Calculated properties

According to DFT-PBEsol, Pb₂CoHgO₄ (P4/mmm) has a volume of 16.2 Å3/atom.
At the DFT-PBEsol level, hexagonal close-packed W (remark: doubtful: the cell is unstable against strain in DFT) shows a c11 of 139.9 GPa, a c12 of 664.6 GPa, a c13 of 158.8 GPa, a c33 of 467.0 GPa and a c44 of -40.96 GPa.
According to GFN1-xTB (tight binding), NbMoS₄ (P6̄m2) (+3% biaxial strain in the (0001) plane, other dimensions held) (remark: without LO-TO splitting) has a highest phonon wavenumber at q = 0 (without LO–TO splitting) of 382 1/cm.
At the DFT-PBE level, ScTe (P6₃/mmc) (started as P63/mmc) (remark: doubtful: it includes the strain energy of another functional's geometry) shows an enthalpy of formation of -1.15 eV/atom.
At the CHGNet 0.3.0 (machine-learned potential) level, layered perovskite Sr₂RuO₄ (I4/mmm) (-4.5% biaxial strain in the (001) plane) shows an E_strain of 51.66 meV atom⁻¹ and a mean in-plane stress σ∥ (positive = tensile) of -15.63 GPa.
At the r2SCAN+D3(BJ) level, CdSn2ZnO4 (Pmm2) (at 9 GPa) shows a density of states within about 0.2 eV of the Fermi energy of 0.099 states/eV per atom.
At the HSEsol level, GeZrO₃ (Amm2) shows a calculated smallest direct gap of 4.174 eV.
According to DFT-HSE06, Nd₂PtO₄ (Fmmm) has a total magnetic moment per atom of 0.00 μ_B/atom.
According to DFT-PBEsol, WMo (Ama2) (+1.2% biaxial strain in the (010) plane) has a density of states within about 0.2 eV of the Fermi energy of 0.512 states/eV per atom, an E_strain of 6.181 meV atom⁻¹ and a mean in-plane stress σ∥ (positive = tensile) of 5.345 GPa.
At the PBE+D3(BJ) level, MoReS₂Te₂ (P3m1) (+1.6% uniaxial strain along [0001]) shows a density of states within about 0.2 eV of the Fermi energy of 0.430 states/eV per atom, an E_strain of 0.992 meV atom⁻¹ and a σ_uniaxial (tensile > 0) of 0.985 GPa.
According to DFT-PBEsol, Ga₆P₅As (C222) has an orientationally averaged effective hole mass (harmonic average) of 0.187 m_0.
At the DFT-PBEsol level, a two-dimensional structure of TiZr₂S₆ (+1.2% uniaxial strain in its plane, at right angles to a shortest lattice vector) shows a lattice parameter along the a axis of 3.547 Å, a b lattice parameter of 18.65 Å, an average nearest-neighbor distance of 2.478 Å, a geometric thickness (center to center of the outermost atoms) of 2.939 Å, a minimum first-shell distance around S of 2.426 Å and a distance from S to its farthest first-shell neighbor of 2.578 Å.
According to optB88-vdW, InGa3Al2N6 (Cm) (+1% biaxial strain in the (001) plane) has a calculated E_gap of 1.64 eV.
At the DFT-PBEsol level, GaAl₂P₃ (Cc) shows a calculated smallest direct gap of 1.806 eV.
According to DFT-r2SCAN, PdAu₂In₃ (R3m) (at 8 GPa) has a volume of 20.6 Å3/atom.
According to DFT-PBEsol, V₄Zn₅ (I4/mmm) (-1.6% biaxial strain in the (001) plane) has a lattice parameter along the a axis of 8.592 Å, a c-axis length of 3.234 Å, a ρ_calc of 7.383 g/cm3, an average nearest-neighbor distance of 2.541 Å, a minimum first-shell distance around V of 2.517 Å and a distance from V to its farthest first-shell neighbor of 3.234 Å. As measured, unstrained V4Zn5 (I4/mmm) has a = 8.91, c = 3.224 Å (diffraction).